Task: estimate the DFT-r2SCAN result for Cs3Cu2I5 [Pnma].
Answer: a 10.295 Å, lattice constant b 11.753 Å and c lattice constant 14.432 Å
As measured, it has a = 10.147, b = 11.675, c = 14.386 Å (diffraction, on the paper's own axes).

Task: estimate the r2SCAN+D4 result for beta-FeSe [P4/nmm].
Answer: a 3.919 Å and c lattice constant 5.559 Å
Measurements on FeSe (P4/nmm) find a = 3.771, c = 5.521 Å (powder X-ray diffraction).

Q: What does revPBE+D3 give for BeAl2O4 [Pnma]?
A: The a is 9.417 Å, the lattice constant b is 5.483 Å and the c lattice constant is 4.433 Å.
Measurements on it find a = 9.415, b = 5.481, c = 4.428 Å (diffraction, on the paper's own axes).

Q: What does MS2 give for monoclinic Ga2S3?
A: The a is 11.287 Å, the lattice constant b is 6.470 Å, the c lattice constant is 7.053 Å and the lattice angle β is 121.04 °.
Measurements on it find a = 11.117, b = 6.404, c = 7.03 Å (powder, X-ray diffraction, on the paper's own axes).

Q: What does DFT-PBEsol give for B1 NaF?
A: The a is 4.636 Å.
In the lab, it shows a = 4.62 Å (cubic).

Q: What does BEEF-vdW give for L12-ordered CrPt3?
A: The a is 3.954 Å.
In experiments on it, a = 3.873 Å (diffraction).

Q: What does r2SCAN+D4 give for Eu2ZnGe2OS6 [P-42_1m]?
A: The a is 9.330 Å and the c lattice constant is 6.120 Å.
Experiment gives it a = 9.397, c = 6.159 Å (powder XRD).

Q: What does optB88-vdW give for cubic Na2S?
A: The a is 6.515 Å.
When Na2S (Fm-3m) is measured, a = 6.53 Å (fluorite, X-ray diffraction).

Q: What does r2SCAN+rVV10 give for ZrTe3O8 [Ia-3]?
A: The a is 11.238 Å.
Experimentally, ZrTe3O8 (Ia-3) has a = 11.308 Å (293 K, diffraction).

Task: estimate the r2SCAN+rVV10 result for orthorhombic Cr7C3.
Answer: a 4.482 Å, lattice constant b 6.924 Å and c lattice constant 11.921 Å
Experimentally, Cr7C3 (Pnma) has a = 4.526, b = 7.01, c = 12.142 Å (diffraction, on the paper's own axes).

Q: What does PBE0 give for Co3S4 [Fd-3m]?
A: The a is 9.553 Å.
Experimentally, it has a = 9.42 Å (H1_1 (spinel type), diffraction).

Task: estimate the B3LYP result for PrNi [Cmcm].
Answer: a 3.851 Å, lattice constant b 10.922 Å and c lattice constant 4.438 Å
Measurements on it find a = 3.831, b = 10.543, c = 4.369 Å (diffraction, on the paper's own axes).

Q: What does rVV10 give for NbBr5 [P-1]?
A: The a is 6.491 Å, the lattice constant b is 7.073 Å, the c lattice constant is 9.659 Å, the α is 108.64 °, the lattice angle β is 90.82 ° and the angle between the a and b axes is 116.32 °.

Q: What does DFT-r2SCAN give for corundum-type Rh2O3?
A: The a is 5.145 Å and the c lattice constant is 13.901 Å.
Measurements on it find a = 5.11, c = 13.83 Å (D5_1 type (corundum)).

Task: estimate the r2SCAN+D4 result for Ni3TeO6 [R3].
Answer: a 5.089 Å and c lattice constant 13.719 Å
Experiment gives it a = 5.103, c = 13.755 Å (diffraction).

Task: estimate the RPBE result for monoclinic B2S3 [P21/c] (remark: it relaxed far from the starting structure).
Answer: a 5.796 Å, lattice constant b 11.028 Å, c lattice constant 21.152 Å and lattice angle β 81.14 °

Task: estimate the vdW-DF2 result for TlAsS2 [P2_1/c].
Answer: a 6.437 Å, lattice constant b 12.039 Å, c lattice constant 13.194 Å and lattice angle β 105.81 °

Task: estimate the B3LYP result for cubic SrF2 [Fm-3m].
Answer: a 5.853 Å
Measurements on it find a = 5.78 Å.

Q: What does HSE06+D3 give for 1T-ZrSe2 [P-3m1]?
A: The a is 3.722 Å and the c lattice constant is 5.940 Å.
When it is measured, a = 3.772, c = 6.128 Å (CdI2 type, single crystal).

Q: What does DFT-PBEsol give for LiNbO3-type LiTaO3?
A: The a is 5.140 Å and the c lattice constant is 13.772 Å.
As measured, it has a = 5.154, c = 13.784 Å (rhombohedral R3c).

Q: What does BEEF-vdW give for D019 Mg0.75Cd0.25?
A: The a is 6.338 Å and the c lattice constant is 5.142 Å.
When it is measured, a = 6.306, c = 5.08 Å (DO19).

Q: What does DFT-r2SCAN give for Heusler Rh2CuSn?
A: The a is 6.154 Å.
Experimentally, it has a = 6.146 Å (L21 Heusler, powder, 298 K).

Q: What does rVV10 give for α-MnMoO4 [C2/m]?
A: The a is 10.507 Å, the lattice constant b is 9.502 Å, the c lattice constant is 7.171 Å and the lattice angle β is 106.95 °.
Experimentally, it has a = 10.469, b = 9.516, c = 7.143 Å (single crystal, single-crystal X-ray diffraction, on the paper's own axes).

Task: estimate the DFT-PBEsol result for bixbyite In2O3 [Ia-3].
Answer: a 10.159 Å
Measurements on it find a = 10.11 Å (cubic).